DFT results

Task: estimate the HSE result for Ag2AuIrS4 (No. 55).
Answer: calculated E_g 1.3 eV

When NiS (hexagonal NiAs-type, low-temperature phase, P63/mmc) is measured, the band gap is 0.15 eV (single crystal, optical reflectivity).
Task: estimate the HSE result for nickel monosulfide (No. 84).
Answer: calculated E_g 1.4 eV